shandite-type Ni3Pb2Se2, biaxial ε_∥ = -1.5%, (10-10) plane by DFT (PBE) -> D(E) averaged from about 0.2 eV below to about 0.2 eV above E_F 0.542 states/eV per atom, strain energy E_s 2.200 meV/atom, mean biaxial stress (tension positive) -1.224 GPa
orthorhombic PbPd2O3 (#65), under 8 GPa pressure by SCAN -> D(E) averaged from about 0.2 eV below to about 0.2 eV above E_F 0.524 states/eV per atom
rhombohedral PtTe (#166), biaxial ε_∥ = -2.4%, (10-10) plane by DFT-LDA -> D(E) averaged from about 0.2 eV below to about 0.2 eV above E_F 0.470 states/eV per atom, Fermi velocity averaged over the Fermi surface 8.172 10⁵ m/s
orthorhombic InSbAlAs3 (#44), lattice parameters set to InGaAlAs3 values by DFT (PBEsol) -> D(E) averaged from about 0.2 eV below to about 0.2 eV above E_F 0.376 states/eV per atom
φ-AgIn2 (I4/mcm) by LAK (remark: doubtful: the k-mesh, or the interpolation on it, may be too coarse) -> D(E) averaged from about 0.2 eV below to about 0.2 eV above E_F 0.374 states/eV per atom
hexagonal Sc2GaBi3 (#187), under biaxial strain of -2.25% in the (11-20) plane, other dimensions fixed by DFT (PBE) -> D(E) averaged from about 0.2 eV below to about 0.2 eV above E_F 0.624 states/eV per atom, strain energy E_s 10.34 meV/atom, mean biaxial stress (tension positive) -2.629 GPa
orthorhombic ZrNbSi4 (#22) by DFT (PBE) -> D(E) averaged from about 0.2 eV below to about 0.2 eV above E_F 0.221 states/eV per atom
ScTi3C4 (Cmmm), +3% biaxial strain in the (010) plane, other dimensions held by DFT-LDA -> D(E) averaged from about 0.2 eV below to about 0.2 eV above E_F 0.287 states/eV per atom
trigonal TaTiS3Te (#156), lattice parameters set to TaMoS3Te values by DFT (PBEsol) -> D(E) averaged from about 0.2 eV below to about 0.2 eV above E_F 0.693 states/eV per atom
PdPtMn2 (F-43m) by AM05 (remark: not the ground state) -> D(E) averaged from about 0.2 eV below to about 0.2 eV above E_F 1.114 states/eV per atom, Fermi velocity averaged over the Fermi surface 2.989 10⁵ m/s, near-E_F spin polarization -17.50 %, largest atomic spin magnetic moment 3.609 μB [measured: PdPtMn2 (alloy, P4/mmm): ordered moment = 4.09 μB (for Mn, 296 K, neutron powder diffraction)]
rhombohedral RuIrNiAl (#160) by DFT-LDA -> D(E) averaged from about 0.2 eV below to about 0.2 eV above E_F 1.160 states/eV per atom
hexagonal ZnSnN2 (#187) by r²SCAN+rVV10 -> D(E) averaged from about 0.2 eV below to about 0.2 eV above E_F 0.232 states/eV per atom
cubic TlMnLaMoO6 (#216), lattice parameters set to TlMgLaMoO6 values by AM05 -> D(E) averaged from about 0.2 eV below to about 0.2 eV above E_F 0.356 states/eV per atom, near-E_F spin polarization 5.34 %, largest atomic spin magnetic moment 3.661 μB
rhombohedral Hf2Si3C5 (#160) by optB88-vdW -> D(E) averaged from about 0.2 eV below to about 0.2 eV above E_F 0.260 states/eV per atom
rhombohedral FePSe3 (#148) by DFT-LDA (remark: doubtful) -> D(E) averaged from about 0.2 eV below to about 0.2 eV above E_F 0.586 states/eV per atom
Li2Fe2PAs (P4mm), -2.25% uniaxial strain along [001] by DFT (PBEsol) -> D(E) averaged from about 0.2 eV below to about 0.2 eV above E_F 0.561 states/eV per atom
monoclinic Pb4GeSn3 (#3) by DFT-LDA -> D(E) averaged from about 0.2 eV below to about 0.2 eV above E_F 0.179 states/eV per atom
Hg3Se2Te (P-3m1) by DFT (PBE) (remark: doubtful) -> D(E) averaged from about 0.2 eV below to about 0.2 eV above E_F 0.497 states/eV per atom
hexagonal InMnO3 (#194), magnetic moments reversed on every other (0001) plane by DFT (PBE) -> D(E) averaged from about 0.2 eV below to about 0.2 eV above E_F 0.174 states/eV per atom, largest atomic spin magnetic moment 3.451 μB [measured: InMnO3 (P63cm): ordered moment = 3.25 μB (for Mn, at 1.5 K, by neutron diffraction, on a powder)]
hexagonal HgGaTe2 (#187) by PBE+D3 -> D(E) averaged from about 0.2 eV below to about 0.2 eV above E_F 0.203 states/eV per atom
tetragonal ZrSiSe4 (#115), under 1 GPa pressure by DFT (PBE) -> D(E) averaged from about 0.2 eV below to about 0.2 eV above E_F 0.172 states/eV per atom
Zr2CSn MAX phase (#194), under uniaxial strain of +1.6% in the [11-20] direction by DFT (r2SCAN) -> D(E) averaged from about 0.2 eV below to about 0.2 eV above E_F 0.371 states/eV per atom, strain energy E_s 2.730 meV/atom, longitudinal stress in uniaxial tension (+) or compression (−) 3.119 GPa
Au3Sb4Sn2 (P-3m1) by DFT (PBE) -> D(E) averaged from about 0.2 eV below to about 0.2 eV above E_F 0.388 states/eV per atom
cubic GdAg3B (#221) by DFT (PBEsol) (remark: doubtful) -> D(E) averaged from about 0.2 eV below to about 0.2 eV above E_F 0.933 states/eV per atom, near-E_F spin polarization -50.57 %